crystal & space group & measured & functional & volume per atom [Å^3/atom] \\
\hline
MnIrGa & P-62m & - & r2SCAN meta-GGA & 15 \\
Au3Ba7 & P6_3mc & - & r2SCAN meta-GGA & 45 \\
C26H20N2 & C2 & volume 9.93 Å³/atom (150 K, diffraction) & r2SCAN+rVV10 & 9 \\
Am2Fr5S4ICl8 & Immm & - & r2SCAN+rVV10 & 35 \\